With GGA-PBEsol, we obtain for delafossite CuInO2 (R-3m) (+1.2% shear strain between [0001] and [1-100]) (remark: without LO-TO splitting) a top zone-centre optical mode of 656 cm-1. In the lab, unstrained CuInO2 (3-layer polytype, R-3m) shows a highest zone-centre phonon of 678 cm⁻¹ (powder, Raman). Calculations on Cd5STe4 (I-4) with GGA-PBEsol (remark: doubtful) yield a static relative permittivity of 12. With r²SCAN, we obtain for lutetium pyrosilicate (P2_1/c, #14) a static relative permittivity of 9. With GGA-PBEsol, we obtain for CaY2Pt2Au (I4mm, #107) a DOS within ~0.4 eV of EF of 0.549 states/eV per atom.